{"compound": "Eu2Sc2CAs2", "space_group": "P-6m2, #187", "method": "DFT (PBEsol)", "total magnetic moment per atom [μB/atom]": 1.99}
{"compound": "La2CoHfO6", "space_group": "P4/mmm, #123", "method": "DFT (PBEsol)", "total magnetic moment per atom [μB/atom]": 0.04}
{"compound": "WCo2Al", "space_group": "Fm-3m", "method": "DFT (PBEsol)", "total magnetic moment per atom [μB/atom]": 0.46}
{"compound": "CdMnSeTe", "space_group": "R3m", "system": "+2% uniaxial strain along [0001]", "method": "SCAN", "remark": "not the ground state", "total magnetic moment per atom [μB/atom]": 1.25}
{"compound": "FePtNi6", "space_group": "P4/mmm", "method": "DFT (PBEsol)", "total magnetic moment per atom [μB/atom]": 0.83}
{"compound": "MnIn2O4", "space_group": "Fd-3m, #227", "system": "-1.5% (001) biaxial strain", "method": "DFT (PBE)", "total magnetic moment per atom [μB/atom]": 0.00}
{"compound": "Mo3VS8", "space_group": "P-6m2, #187", "system": "-1.5% (0001) biaxial strain", "method": "PBE+D3(BJ)", "total magnetic moment per atom [μB/atom]": 0.06}
{"compound": "IrCo2", "space_group": "Immm, #71", "system": "+3% (010) biaxial strain", "method": "DFT (PBE)", "total magnetic moment per atom [μB/atom]": 0.00}
{"compound": "TaV2MoSe6", "space_group": "R3", "system": "+1.5% biaxial strain in the (0001) plane", "method": "revTPSS", "remark": "doubtful", "total magnetic moment per atom [μB/atom]": 0.30}
{"compound": "TiOHCl", "space_group": "Pmm2", "system": "-0.8% biaxial strain in the (001) plane", "method": "DFT (PBE)", "total magnetic moment per atom [μB/atom]": 0.25}
{"compound": "FeNi", "space_group": "R-3m", "method": "DFT (PBE)", "total magnetic moment per atom [μB/atom]": 1.56, "observed": "Fe0.5Ni0.5 (alloy, Fm-3m): saturation moment per atom = 1.65 μB (magnetisation)"}
{"compound": "Ca2RuTaO6", "space_group": "I4/m, #87", "method": "r2SCAN meta-GGA", "total magnetic moment per atom [μB/atom]": 0.10}